- Ti₂CSn MAX phase (112̄0), t_film = 4.8 Å: GGA-PBE mean nearest-neighbour (NN) spacing 2.250 Å, film thickness (nucleus to nucleus) 3.196 Å, separation of the closest pair of atoms 2.006 Å
- TiMo, (010) film, about 12 Å thick ({110} on the underlying cubic axes): LDA mean density of states in a window of roughly ±0.2 eV centred on E_F 1.238 states/eV per atom
- diaspore (HAlO₂), (110) facet, t_film = 6.9 Å: r2SCAN+rVV10 (remark: doubtful: it includes the strain energy of another functional's geometry) surface formation energy 2.6 J m⁻² [measured: HAlO2 (boehmite, Cmcm): mean surface energy = 0.5 J/m² (surface enthalpy)]
- SnZnCdO₄ (Imma, No. 74): GGA-PBEsol calculated band gap E_g 0.4 eV
- TiVSi4 (F222), (110) surface, 4.1 Å film: GGA-PBE surface formation energy 1.8 J m⁻²
- PtHfS₄ (P2/m, No. 10), 2D sheet, 2L: HSE06@PBE (remark: doubtful: the cells may differ in a second way, such as a distortion that only some of them made, so their differences needn't come from the stated change) E_vac − E_CBM 5.0 eV
- 2H-WS₂ (P6₃/mmc, No. 194), 2D sheet, 1 layer thick: vdW-DF2 calculated band gap E_g 1.4 eV [measured: WS2 (2H monolayer, P63/mmc): optical gap = 2.02 eV (monolayer, film, 80 K, photoluminescence)]
- Au₂PdPt₁₂ (C2/m, No. 12): GGA-PBE ΔH_mix relative to Pt₄Pd (R3̄m) and Pt₄Au (R3̄m) -6.694 meV per atom
- CdSe₂O₅ (001) (C2/c, No. 15), t_film = 5.2 Å: PBEsol+D3 (remark: doubtful: it includes the strain energy of another functional's geometry) surface formation energy 0.4 J m⁻²
- Sn₂MgO₄ (Imma, No. 74): LDA unit-cell parameter a 6.212 Å, unit-cell parameter b 6.928 Å, lattice constant c 8.725 Å
- SiC (Pmma), (100) surface, 7.5 Å film: r²SCAN surface formation energy 1.8 J m⁻² [measured: SiC (phase not stated): mean surface energy = 2.8 J/m² (ceramic)]
- Ca₂BaF₆ (010) (Immm, No. 71), t_film = 5.8 Å: GGA-PBE surface formation energy 0.7 J m⁻²
- Cu₃TeS₃Cl (R3m, No. 160): r2SCAN0 calculated band gap E_g 2.6 eV
- Ga₅P₂As₃ (Cm, No. 8), silicon at the gallium position (site 1 of 5), 1 out of 15: GGA-PBEsol (remark: doubtful) total magnetization of the cell 0.408 μ_B, largest on-site spin moment 0.027 μ_B
- RbO₃Cl (112̄0) (R3m, No. 160), t_film = 9.1 Å: HSE06@PBE E_vac − E_CBM 0.9 eV
- W2TiSnS8 (C2/m): r²SCAN (remark: doubtful: the cell and its end members may not have kept one structure) ΔH_mix relative to WSnS₄ (Imma) and WTiS₄ (Imma) -7.353 meV per atom